AsC2Mn4Si (P-6m2) was studied in PET-OMat-S (machine-learned potential) (remark: not the ground state), where its formation energy equals -0.1 eV per atom.
Within LAK, AlPt (P6_3/mmc) is found to have a volume of 17 Å³/atom.
Within WC, Mg2SnGeP4 (I-4) is found to have a hole effective mass (harmonic mean over directions) of 0.288 m0.
Within rVV10, C2N2O6S2 (C2/c) (at 1.5 GPa) is found to have a volume of 12 Å³/atom.
CrH6Na3 (C2/m) (-0.5% biaxial strain in the (001) plane) was studied in LDA, where its electron effective mass equals 0.91 m0.
Within PBEsol, TiSiC2 (R3m) is found to have a bulk modulus B0 of 189 GPa.
In experiments on SrSO3 (phase not stated), the formation enthalpy is -1177 kJ/mol (298 K). Within SevenNet-0 (machine-learned potential), strontium sulfite (P2_1/m) is found to have a formation energy of -2.2 eV per atom.
Within PBEsol, S6Ta3W (R3) (+1.6% uniaxial strain along [11-20]) is found to have a density of states within about 0.2 eV of the Fermi energy of 0.525 states/eV per atom, a ΔE vs. the undeformed cell of 1.097 meV per atom and a tension-positive uniaxial stress of 1.217 GPa.
Within PET-OMAD-S (machine-learned potential), Al3AsGa5Sb7 (Pmm2) is found to have a formation energy of -0.1 eV per atom.
Within HSE06, Mg2Be2ZnTe5 (R3m) (at 1 GPa) is found to have a theoretical Eg of 0.0 eV.
Within r²SCAN+D3(BJ), lead tetrabromide (C2/c) (at 8 GPa) is found to have a volume of 26 Å³/atom.
Within vdW-DF3-opt2, GaBP2 (R3m) is found to have a lowest zone-center optical phonon frequency (negative if imaginary) of 68.67 cm-1.
Within HSE06, Cr3NbZr2N6 (P3m1) (on the lattice of Cr3NbTi2N6) is found to have a max. atomic spin moment ms of 2.640 μ_B.
Within r2SCAN, LaAgF4 (P4/mmm) is found to have a C33 of 91.62 GPa, a C44 of 15.11 GPa, a Poisson's ratio (Voigt–Reuss–Hill average) of 0.352, an isotropic aggregate VP of 4.348 km/s, a polycrystalline shear wave velocity of 2.078 km/s and a θD^el of 276.9 K.
Within PBEsol, Ta5V3 (P4/mmm) (remark: doubtful: two programs disagree under PBEsol) is found to have a 589 nm reflectivity of 50.03 %, a n at 589 nm of 3.206 and a k at 589 nm of 2.824.
Within LDA, krypton (Fm-3m) (at 8 GPa) is found to have a hole effective mass (harmonic mean over directions) of 0.816 m0.
SO2Cl2 (Fdd2) (at 4 GPa) was studied in MACE-MPA-0+D3(BJ) (machine-learned potential) (remark: doubtful: it relaxed to a cell whose proportions differ from the given one's by over 8%), where its volume equals 18 Å³/atom.
C2PdU2 (I4/mmm) was studied in PBEsol, where its calculated density equals 13.47 g cm⁻³, its nearest-neighbor distance averaged over all atoms equals 2.191 Å, its a-axis lattice constant equals 3.446 Å, its unit-cell edge length c equals 12.59 Å and its ⟨d⟩ from the Pd site to its 2 NNs equals 2.118 Å.
In experiments on InKP2S7 (C2), a = 8.751, b = 9.969, c = 6.315 Å (X-ray diffraction on a twinned crystal, on the paper's own axes). In experiments on InKP2S7 (phase not stated) at ambient pressure, the density is 2.686 g/cm³ (single crystal, calculated from X-ray cell). Within r2SCAN, InKP2S7 (C2) (at 2 GPa) is found to have an a-axis lattice constant of 8.669 Å, a cell length b of 9.876 Å, a unit-cell edge length c of 6.114 Å, a calculated density of 2.820 g cm⁻³, a nearest-neighbor distance averaged over all atoms of 2.193 Å and a minimum first-shell coordination distance d_min of K of 3.320 Å.
Within r²SCAN+D3(BJ), C7H8Se (P2_1) is found to have a hole effective mass (harmonic mean over directions) of 3.189 m0.
Within LDA, CaCd (Pnma) is found to have a θD^el of 195.2 K.
Within HSE06, AlO4VZn (Imma) (spins alternating (110) planes) is found to have a magnetization M of 0.0 μ_B/atom.
Within revM11, Ba3O4Pb (Cmmm) is found to have a theoretical Eg of 8.0 eV.
Within HSE06, Cu6Ni (Fmmm) (remark: doubtful: the cells may differ in a second way, such as a distortion that only some of them made, so their differences needn't come from the stated change) is found to have a formation energy of 0.1 eV per atom.